First-principles data

## YAuGe in P63mc
DFT (PBEsol) results
average volume per atom: 20.3 Å^3/atom
measured: volume 20.52 Å³/atom (diffraction)

## IrO4W in Cmmm
HSE06 hybrid DFT results
average volume per atom: 10.9 Å^3/atom